{"formula": "PtAg", "sg": "#166", "case": "in the PtCu lattice", "xc": "DFT-PBEsol", "density of states within about 0.2 eV of the Fermi level [states/eV per atom]": 0.367, "mean Fermi velocity [10⁵ m/s]": 8.480, "Drude plasma energy (mean over directions) [eV]": 7.558, "Drude plasma energy (in the basal plane) [eV]": 8.404, "Drude plasma energy (along c) [eV]": 5.487, "resistivity times mean free path, ρλ (mean over directions) [10⁻¹⁶ Ω m²]": 8.233}
{"formula": "CuNi2Si", "sg": "#225", "xc": "DFT-PBEsol", "density of states within about 0.2 eV of the Fermi level [states/eV per atom]": 0.515, "mean Fermi velocity [10⁵ m/s]": 6.077, "elastic constant C11 [GPa]": 215.1, "elastic constant C12 [GPa]": 216.2, "elastic constant C44 [GPa]": 112.2}
{"formula": "Zr3MoAl2N2", "sg": "#156", "case": "in the Ti3MoAl2N2 lattice", "xc": "WC", "density of states within about 0.2 eV of the Fermi level [states/eV per atom]": 0.339}
{"formula": "NiBe", "sg": "Pm-3m", "xc": "DFT-PBE", "density of states within about 0.2 eV of the Fermi level [states/eV per atom]": 0.484, "mean Fermi velocity [10⁵ m/s]": 4.204}
{"formula": "Pt5GaP", "sg": "#123", "xc": "DFT-PBEsol", "density of states within about 0.2 eV of the Fermi level [states/eV per atom]": 0.152, "shear modulus (Hill average) [GPa]": 76.95, "Young's modulus (Hill average) [GPa]": 209.1, "elastic constant C11 [GPa]": 324.9, "elastic constant C12 [GPa]": 242.3, "elastic constant C13 [GPa]": 179.3}
{"formula": "NbSiC2", "sg": "#115", "xc": "DFT (LDA)", "density of states within about 0.2 eV of the Fermi level [states/eV per atom]": 0.662, "mean Fermi velocity [10⁵ m/s]": 3.353}
{"formula": "rocksalt TiN", "sg": "#225", "case": "+2% axial strain in the [111] direction", "experiment": "unstrained TiN (Fm-3m): plasma energy = 7 eV", "xc": "DFT-r2SCAN", "density of states within about 0.2 eV of the Fermi level [states/eV per atom]": 0.416, "mean Fermi velocity [10⁵ m/s]": 7.134, "Drude plasma energy (mean over directions) [eV]": 7.769, "Drude plasma energy (in the basal plane) [eV]": 7.857, "Drude plasma energy (along c) [eV]": 7.589, "resistivity times mean free path, ρλ (mean over directions) [10⁻¹⁶ Ω m²]": 6.046}
{"formula": "δ-TiCu", "sg": "#123", "xc": "DFT-PBE", "density of states within about 0.2 eV of the Fermi level [states/eV per atom]": 1.139, "mean Fermi velocity [10⁵ m/s]": 4.030}
{"formula": "PdS", "sg": "P63/mmc", "case": "on the lattice of NiS", "xc": "DFT-PBE", "density of states within about 0.2 eV of the Fermi level [states/eV per atom]": 0.391, "mean Fermi velocity [10⁵ m/s]": 4.520}
{"formula": "WMoCSi", "sg": "P3m1", "xc": "DFT-r2SCAN", "density of states within about 0.2 eV of the Fermi level [states/eV per atom]": 0.311, "mean Fermi velocity [10⁵ m/s]": 4.558, "Drude plasma energy (mean over directions) [eV]": 3.928, "Drude plasma energy (in the basal plane) [eV]": 3.385, "Drude plasma energy (along c) [eV]": 4.835, "resistivity times mean free path, ρλ (mean over directions) [10⁻¹⁶ Ω m²]": 16.25}
{"formula": "AlB2-type YB2", "sg": "#191", "xc": "rSCAN", "density of states within about 0.2 eV of the Fermi level [states/eV per atom]": 0.287, "mean Fermi velocity [10⁵ m/s]": 6.466}
{"formula": "CaZn5", "sg": "P6/mmm", "xc": "LDA (VWN)", "density of states within about 0.2 eV of the Fermi level [states/eV per atom]": 0.356}
{"formula": "B2 YZn", "case": "-1% equibiaxial strain in (001)", "xc": "DFT-r2SCAN", "density of states within about 0.2 eV of the Fermi level [states/eV per atom]": 0.903, "mean Fermi velocity [10⁵ m/s]": 3.751, "Drude plasma energy (mean over directions) [eV]": 4.478, "Drude plasma energy (in the basal plane) [eV]": 4.417, "Drude plasma energy (along c) [eV]": 4.599, "resistivity times mean free path, ρλ (mean over directions) [10⁻¹⁶ Ω m²]": 11.31}
{"formula": "face-centered cubic Ti", "experiment": "Ti (P63/mmc): plasma energy = 2.52 eV (Drude fit by eye to infrared optical constants)", "xc": "DFT-PBEsol", "density of states within about 0.2 eV of the Fermi level [states/eV per atom]": 1.654, "mean Fermi velocity [10⁵ m/s]": 3.551, "Drude plasma energy (mean over directions) [eV]": 6.029, "resistivity times mean free path, ρλ (mean over directions) [10⁻¹⁶ Ω m²]": 5.262, "energy relative to the hcp structure [meV/atom]": 56.55}
{"formula": "purple plague (AuAl2)", "sg": "Fm-3m", "case": "-0.8% biaxial strain in the (110) plane", "xc": "DFT-PBEsol", "density of states within about 0.2 eV of the Fermi level [states/eV per atom]": 0.301, "mean Fermi velocity [10⁵ m/s]": 10.78, "Drude plasma energy (mean over directions) [eV]": 7.648, "resistivity times mean free path, ρλ (mean over directions) [10⁻¹⁶ Ω m²]": 10.06, "energy relative to the unstrained cell [meV/atom]": 1.056, "mean in-plane stress, positive in tension [GPa]": -1.294}
{"formula": "CaC2-type LaC2", "case": "+2% equibiaxial strain in (001)", "xc": "DFT-r2SCAN", "density of states within about 0.2 eV of the Fermi level [states/eV per atom]": 0.324, "mean Fermi velocity [10⁵ m/s]": 7.577, "Drude plasma energy (mean over directions) [eV]": 5.756, "Drude plasma energy (in the basal plane) [eV]": 5.165, "Drude plasma energy (along c) [eV]": 6.784, "resistivity times mean free path, ρλ (mean over directions) [10⁻¹⁶ Ω m²]": 12.76}
{"formula": "fcc Ca", "sg": "#225", "xc": "DFT-PBE", "density of states within about 0.2 eV of the Fermi level [states/eV per atom]": 1.260, "mean Fermi velocity [10⁵ m/s]": 3.688, "Drude plasma energy (mean over directions) [eV]": 4.240, "resistivity times mean free path, ρλ (mean over directions) [10⁻¹⁶ Ω m²]": 12.10}
{"formula": "Ta2Si", "sg": "#140", "xc": "LAK", "density of states within about 0.2 eV of the Fermi level [states/eV per atom]": 0.466}
{"formula": "NiAs-type NiTe", "xc": "DFT (LDA)", "remark": "doubtful", "density of states within about 0.2 eV of the Fermi level [states/eV per atom]": 0.511}
{"formula": "YAl2Si2", "sg": "#164", "xc": "DFT (LDA)", "density of states within about 0.2 eV of the Fermi level [states/eV per atom]": 0.323}
{"formula": "PtCu3", "sg": "Pmmm", "xc": "DFT (LDA)", "density of states within about 0.2 eV of the Fermi level [states/eV per atom]": 0.334, "mean Fermi velocity [10⁵ m/s]": 7.037, "Drude plasma energy (mean over directions) [eV]": 6.590, "resistivity times mean free path, ρλ (mean over directions) [10⁻¹⁶ Ω m²]": 9.243}
{"formula": "fcc Ag", "case": "sheared by +4.5% between the [001] and [110] axes", "experiment": "unstrained Ag (Fm-3m): plasma energy = 9.2 eV (Drude fit with constant interband permittivity)", "xc": "DFT-r2SCAN", "density of states within about 0.2 eV of the Fermi level [states/eV per atom]": 0.256, "mean Fermi velocity [10⁵ m/s]": 14.70, "Drude plasma energy (mean over directions) [eV]": 9.302, "resistivity times mean free path, ρλ (mean over directions) [10⁻¹⁶ Ω m²]": 8.587, "shear stress [GPa]": 1.430}
{"formula": "α-Pt2Si", "case": "+1.5% equibiaxial strain in (001)", "xc": "revPBE", "density of states within about 0.2 eV of the Fermi level [states/eV per atom]": 0.349, "mean Fermi velocity [10⁵ m/s]": 7.890, "energy relative to the unstrained cell [meV/atom]": 6.860, "mean in-plane stress, positive in tension [GPa]": 4.383}
{"formula": "NiAs-type IrSn", "sg": "#194", "xc": "optB88-vdW", "density of states within about 0.2 eV of the Fermi level [states/eV per atom]": 0.450, "mean Fermi velocity [10⁵ m/s]": 7.073}